Computed values

LiFeC2O6 (R32), uniaxial strain ∥ [0001]: +1.5%, transverse dimensions constant by PET-OMat-S (machine-learned potential) -> elastic strain energy 0.830 meV/atom, σ (uniaxial, tension positive) 1.697 GPa
TaTi2PdSi4 (Pmmm) by MS2 -> volume per atom 14.6 Å^3/atom
Sc2Nb2CN3 (R-3m), (0001) biaxial strain, ε = -2% by PET-MAD-S 1.6 (machine-learned potential) -> elastic strain energy 13.14 meV/atom, mean in-plane stress σ∥ (positive = tensile) -9.258 GPa
Mg2SnGeO6 (R3) by rigid-ion Morse (force field) -> volume per atom 10.7 Å^3/atom
GeZrO4 (Cmmm) by GW (G0W0 from LDA) -> calculated band gap 3.07 eV
SnTiTe4 (P-3m1), P = 6 GPa by LDA (VWN) -> near-Fermi-level density of states (DOS, window half-width ≈ 0.2 eV) 0.610 states/eV per atom
NaBa3N (P6_3/mmc) by DFT (PBEsol) -> formation energy from the elements -0.37 eV atom⁻¹
Li2BiSbS4 (Pmma), P = 1.5 GPa by DFT (PBE) -> a-axis lattice constant 5.540 Å, length of lattice vector b 5.344 Å, lattice parameter c 11.11 Å, mass density 4.775 g/cc, mean distance to the closest neighbouring atom 2.672 Å, shortest bond length from Bi to its first coordination sphere 2.672 Å
dinickel boride (Ni2B) (I4/mcm), (110) biaxial strain, ε = +1% by DFT (PBE) -> near-Fermi-level density of states (DOS, window half-width ≈ 0.2 eV) 0.628 states/eV per atom, elastic strain energy 2.290 meV/atom, mean in-plane stress σ∥ (positive = tensile) 4.163 GPa
PbSnPF (Amm2) by PW91 -> near-Fermi-level density of states (DOS, window half-width ≈ 0.2 eV) 0.245 states/eV per atom, ⟨vF⟩ 5.252 10⁵ m/s
InBN2 (P-4m2), +1.5% uniaxial strain along [110] by PET-MAD-S 1.6 (machine-learned potential) -> volume per atom 10.0 Å^3/atom
MgZnBr4 (P2/m) by HSE06@PBE -> calculated band gap 4.44 eV
GeSiO4 (P321), (0001) biaxial strain, ε = -0.8% by rigid-ion Morse (force field) -> volume per atom 17.9 Å^3/atom
platinum (Pt) by DFT (PBE) -> near-Fermi-level density of states (DOS, window half-width ≈ 0.2 eV) 1.902 states/eV per atom, ⟨vF⟩ 4.073 10⁵ m/s, G_VRH 54.63 GPa, Hill Young's modulus EH 152.8 GPa, second-order elastic constant C11 307.9 GPa, second-order elastic constant C12 221.0 GPa; vs experiment: shear modulus 63.7 GPa (fcc), Young's modulus 170 GPa (polycrystal, wire), C11 348.7 GPa (single crystal, 300 K, inelastic X-ray scattering), C12 254 GPa (fcc)
Ga4SeS5, 2D form, at the lattice parameters of Sc4SeS5 by DFT (PBE) (remark: doubtful) -> E_vac − E_CBM 3.82 eV
zincblende aluminum phosphide (F-43m), at the lattice parameters of GaP by DFT-LDA (remark: without LO-TO splitting) -> ω_max(Γ) 454 cm⁻¹; vs experiment: unstrained AlP (zincblende, F-43m): zone-centre TO phonon 54.5 meV
monoclinic hafnium oxide (P2_1/c) by PET-OMat-S+D3(BJ) (machine-learned potential) -> energy relative to the fluorite phase -71.89 meV/atom
KAu3S2 (C2/m), uniaxial [001] strain of +0.75% by r2SCAN meta-GGA (remark: doubtful) -> hole conductivity effective mass (directional harmonic mean) 0.365 m0
Hf3SiO8 (Immm), uniaxial [010] strain of +1.6% by DFT (PBEsol) -> distance from Si to its farthest first-shell neighbor 1.908 Å, mean lateral strain ε_lat -0.179 %
iron selenide (FeSe) (P6_3/mmc) by DFT (PBEsol) -> volume per atom 14.8 Å^3/atom; vs experiment: volume 17.02 Å³/atom (diffraction)
HfVTi2O8 (Cmm2), -1% biaxial strain in the (100) plane by DFT (PBEsol) -> distance from Hf to its farthest first-shell neighbor 2.064 Å, perpendicular strain ε⊥ along the (100) normal 0.438 %
LaAsO4 (I41/amd), at 4 GPa by DFT-LDA -> wavenumber of the lowest-lying optical phonon at the Brillouin zone centre (negative if imaginary) 33.51 cm⁻¹, ⟨ε∞⟩ 3.714, n_avg (long-wavelength limit, mean over directions) 1.927, extraordinary minus ordinary refractive index 0.091
half-Heusler HfPdSn by HSE06 hybrid DFT -> calculated band gap 0.65 eV
gallium phosphide (GaP) (R-3m), (0001) biaxial strain, ε = +2.4% by HSE06@PBE -> calculated band gap 1.57 eV; vs experiment: unstrained GaP (F-43m): band gap 2.26 eV (300 K)